Calculated properties

Ru$_7$Rh$_2$Ni (space group P3m1, No. 156), biaxially strained by -3% in the (0001) plane | r2SCAN | a 2.615 Å | c-axis lattice parameter 21.52 Å | mass density 12.67 g/cm^3 | mean nearest-neighbor separation 2.598 Å | minimum first-shell distance around Rh 2.592 Å | longest Rh–X distance (X = first-shell neighbor) 2.693 Å
Ga$_2$Al$_2$B$_3$As$_7$ (space group R3m, No. 160), biaxially strained by -1.5% in the (0001) plane | HSE06 | ε$_⊥$ (normal to the (0001) plane) 0.576 %
CP$_2$OSe$_2$ (space group P2$_1$2$_1$2$_1$, No. 19) | PBEsol+D3 (remark: doubtful: it includes the strain energy of another functional's geometry) | formation energy from the elements 0.66 eV per atom
wurtz-stannite Cu$_2$CdSiS$_4$, biaxially strained by -0.75% in the (010) plane | HSE06 | V/N 19.3 Å^3/atom; vs expt.: unstrained Cu2CdSiS4 (Pmn21): volume 19.24 Å³/atom (diffraction)